Task: estimate the r2SCAN+D4 result for baddeleyite-type ScOF.
Answer: average volume per atom 11 Å3/atom
As measured, ScOF (P21/c) has a volume of 11.46 Å³/atom (diffraction).

Q: What does LDA give for NdScTe3 [Cmcm]?
A: The average volume per atom is 28 Å3/atom.

Task: estimate the r2SCAN result for tetragonal Sc2BC2 [I4/mmm].
Answer: average volume per atom 12 Å3/atom

Q: What does r2SCAN+rVV10 give for rhombohedral RbScS2 [R-3m]?
A: The average volume per atom is 24 Å3/atom.
Experimentally, it has a volume of 23.98 Å³/atom (293 K, diffraction).

Task: estimate the r2SCAN result for MgBeNH [P3m1].
Answer: average volume per atom 8 Å3/atom

Q: What does r2SCAN give for monoclinic HgSeSO7 [P2_1]?
A: The average volume per atom is 16 Å3/atom.

Task: estimate the r2SCAN result for rhombohedral Na2SnCl6 [R3].
Answer: average volume per atom 27 Å3/atom

Q: What does r2SCAN give for tetragonal NaInF4 [I4_1/amd]?
A: The average volume per atom is 12 Å3/atom.

Q: What does r2SCAN give for monoclinic CuAuO2 [C2/m]?
A: The average volume per atom is 13 Å3/atom.

Q: What does r2SCAN give for AlSi38BC38N2 [Pm]?
A: The average volume per atom is 10 Å3/atom.

Task: estimate the r2SCAN result for ThAl4 [I4/mmm].
Answer: average volume per atom 20 Å3/atom

Task: estimate the r2SCAN+rVV10 result for BiSF [R-3m].
Answer: average volume per atom 22 Å3/atom

Q: What does r2SCAN give for tetragonal SrZnF4 [I4_1/amd]?
A: The average volume per atom is 17 Å3/atom.
In the lab, SrZnF4 (I41/a) shows a volume of 14.42 Å³/atom (diffraction).

Task: estimate the r2SCAN result for Lu2OF4 [Pmma].
Answer: average volume per atom 16 Å3/atom

Task: estimate the r2SCAN result for monoclinic Ag2Si2O5 [Pc].
Answer: average volume per atom 14 Å3/atom

Task: estimate the r2SCAN+rVV10 result for monoclinic Cd2As3Cl [C2/c].
Answer: average volume per atom 25 Å3/atom

Q: What does r2SCAN+rVV10 give for rhombohedral Pt7Rh2Te8 [R-3m]?
A: The average volume per atom is 22 Å3/atom.

Task: estimate the PBE result for rock salt ZnS.
Answer: average volume per atom 17 Å3/atom
Experiment gives ZnS (8-layer polytype, P63mc) a volume of 19.71 Å³/atom (diffraction).

Q: What does r2SCAN+rVV10 give for tetragonal K2Ti2As2H [I4/mmm]?
A: The average volume per atom is 21 Å3/atom.

Q: What does r2SCAN give for ZnSb2O4 [P42/mbc]?
A: The average volume per atom is 16 Å3/atom.
In the lab, it shows a volume of 15.28 Å³/atom (diffraction).

Task: estimate the r2SCAN result for orthorhombic LiIrSe2 [Pnma].
Answer: average volume per atom 17 Å3/atom

Task: estimate the r2SCAN result for NaBaH3 [Pnma].
Answer: average volume per atom 16 Å3/atom

Task: estimate the r2SCAN result for orthorhombic Mg2Cu [Fddd].
Answer: average volume per atom 18 Å3/atom
As measured, it has a volume of 18.22 Å³/atom (diffraction).

Q: What does r2SCAN give for orthorhombic Ca2Rh5B4 [Fmmm]?
A: The average volume per atom is 14 Å3/atom.
Experiment gives Ca2Rh5B4 (Fmmm) a volume of 13.54 Å³/atom (diffraction).